{"formula": "cubic Pt3 Ta1", "sg": "Pm-3m, No. 221", "case": "-2% (110) biaxial strain", "xc": "TM", "atomic volume [Å^3/atom]": 15.3, "experiment": "unstrained Pt3 Ta1 (Pmmn): volume 15.39 Å³/atom (diffraction)"}